PBEsol gives ordered Mg0.5Cd0.5GaAlO4 [Imm2, no. 44] an orientationally averaged effective hole mass (harmonic average) of 2.707 m_0.
GW (G₀W₀@PBE) gives ordered HfS1.5Se0.5 [P3m1, no. 156] (+3% biaxial strain parallel to (0001)) a calculated electronic band gap of 1.74 eV.
HSE06@PBE predicts that magnesium chloride [Cmcm, no. 63] has a calculated direct band gap of 5.342 eV. As measured, MgCl2 (R-3m) has a band gap of 7.5 eV (estimated from Cl K X-ray emission and absorption spectra).
HSEsol gives LaCuOSe [P4/nmm] (-2.4% biaxial strain in the (001) plane) a calculated electronic band gap of 2.66 eV. Experimentally, unstrained LaCuOSe (P4/nmm) has a band gap of 2.8 eV (powder, diffuse reflectance absorption edge).
GFN1-xTB (tight binding) gives ordered Ge0.2Si0.8C [P3m1, no. 156] a c13 of 82.22 GPa, a c33 of 431.6 GPa and a c44 of 110.2 GPa.
HSE06@PBE predicts that ordered Ga0.75Al0.25N [P3m1, no. 156] (+1% biaxial strain parallel to (0001)) has a calculated direct band gap of 3.563 eV. Experiment gives Ga0.75Al0.25N (alloy, P63mc) a band gap of 3.95 eV (film, 106 nm, 300 K, spectroscopic ellipsometry).
r2SCAN+D3(BJ)-ATM gives Cd2Zn4S3Te3 [Cm, no. 8] (+3% biaxial strain parallel to (001), zero out-of-plane strain) a calculated electronic band gap of 0.94 eV.
WC predicts that GaAl2N2P [P21, no. 4] (using the GaAl2N2As cell parameters) (remark: doubtful) has an orientationally averaged effective hole mass (harmonic average) of 0.439 m_0.